{"compound": "CoSb3 skutterudite", "method": "PBE0", "elastic constant C33 [GPa]": 211, "elastic constant C44 [GPa]": 61.5, "elastic constant C66 [GPa]": 61.5}
{"compound": "rutile ZnF2", "space_group": "#136", "method": "revTPSS", "elastic constant C33 [GPa]": 191, "elastic constant C44 [GPa]": 34.2, "elastic constant C66 [GPa]": 80.6, "observed": "C33 = 192.2 GPa, C44 = 39.5 GPa, C66 = 80.7 GPa"}
{"compound": "α-Li2IrO3", "space_group": "C2/m", "method": "hybrid DFT (HSE06)", "elastic constant C33 [GPa]": 187, "elastic constant C44 [GPa]": 45.1, "elastic constant C66 [GPa]": 59.8}
{"compound": "orthorhombic BeSiN2", "method": "HSE06+D3", "elastic constant C33 [GPa]": 566, "elastic constant C44 [GPa]": 171, "elastic constant C66 [GPa]": 199}
{"compound": "rhombohedral B4C", "space_group": "R-3m", "method": "DFT (PBEsol)", "elastic constant C33 [GPa]": 525, "elastic constant C44 [GPa]": 139, "elastic constant C66 [GPa]": 189}
{"compound": "rock-salt RbF", "method": "RPBE", "elastic constant C33 [GPa]": 34.6, "elastic constant C44 [GPa]": 10.4, "elastic constant C66 [GPa]": 10.4, "observed": "C44 = 9.52 GPa (NaCl structure, single crystal, adiabatic, extrapolated to 0 K)"}
{"compound": "dimorphite (As4S3)", "space_group": "#62", "method": "r2SCAN+D3", "elastic constant C33 [GPa]": 15.5, "elastic constant C44 [GPa]": 8.6, "elastic constant C66 [GPa]": 8.0}
{"compound": "tetragonal Pb2CsBr5", "method": "DFT (PBEsol)", "elastic constant C33 [GPa]": 14.7, "elastic constant C44 [GPa]": 8.5, "elastic constant C66 [GPa]": 16.8}